Simulation summary

crystal; space group; theory; atomic volume at 300 K with phonon contributions (PBEsol) [A^3/atom]; lab value
LiAuGa; P63/mmc; PBEsol, at 300 K with vibrations; 16.09; -
Ta₂Pr₃N₆; #139; PBEsol, at 300 K with vibrations; 14.78; -
Ni₂TbAs₂; #129; PBEsol, at 300 K with vibrations; 15.75; -
NiYC; #131; PBEsol, at 300 K with vibrations; 14.89; -
Zn₂Ta; #227; PBEsol, at 300 K with vibrations; 14.47; -
RhSb₃ (rhodium triantimonide); #204; PBEsol, at 300 K with vibrations; 24.89; volume = 24.59 Å³/atom (diffraction)
Al₂Ga₃SiSb₄; #1; PBEsol, at 300 K with vibrations; 27.44; -
RuLaGeSi; #63; PBEsol, at 300 K with vibrations; 19.47; -
CoScC₂; #38; PBEsol, at 300 K with vibrations; 10.31; -
Ti₃NaN₄; #12; PBEsol, at 300 K with vibrations; 9.86; -
NiDy₂As₂; #194; PBEsol, at 300 K with vibrations; 20.02; -
Ho₂O₂CN₂; #164; PBEsol, at 300 K with vibrations; 13.58; -
Sn₄Zr₅; #193; PBEsol, at 300 K with vibrations; 21.83; -
LuB₂C₂; #127; PBEsol, at 300 K with vibrations; 9.60; volume = 9.76 Å³/atom (diffraction)
TaDyN₂; #194; PBEsol, at 300 K with vibrations; 11.92; -
ErTaO4; I41/amd; PBEsol, at 300 K with vibrations; 14.21; ErTaO4 (P2/c): volume = 12.17 Å³/atom (diffraction)
PbTl₂Sb; #129; PBEsol, at 300 K with vibrations; 29.91; -
Bi₃CuTi₃Li₂; #193; PBEsol, at 300 K with vibrations; 19.12; -
Ba2Au2Al6Si3; I4mm; PBEsol, at 300 K with vibrations; 20.50; -
ordered Ba₀.₈₇₅Ca₀.₁₂₅; #229; PBEsol, at 300 K with vibrations; 56.39; -
YCu4Al8; I4/mmm; PBEsol, at 300 K with vibrations; 15.12; -
KB6; Pm-3m; PBEsol, at 300 K with vibrations; 10.72; -
α-lithium metaaluminate; #166; PBEsol, at 300 K with vibrations; 8.21; LiAlO2 (P41212): volume = 10.52 Å³/atom (diffraction)
Ga₃Pt₄Dy₂; #64; PBEsol, at 300 K with vibrations; 17.59; -
TaH2; P63mc; PBEsol, at 300 K with vibrations; 7.70; -
NaPdIn4; Pmma; PBEsol, at 300 K with vibrations; 23.41; -
RuNdSi₃; #107; PBEsol, at 300 K with vibrations; 17.47; -
GaNiMg; #74; PBEsol, at 300 K with vibrations; 14.53; -
MoV₂P; #131; PBEsol, at 300 K with vibrations; 12.79; -
BaZr(BO₃)₂ (barium zirconium borate); #148; PBEsol, at 300 K with vibrations; 13.08; BaZr(BO3)2 (R3c): volume = 13.07 Å³/atom (diffraction)
NbSiSb; #129; PBEsol, at 300 K with vibrations; 18.04; -
La₄Si₃; #220; PBEsol, at 300 K with vibrations; 27.66; -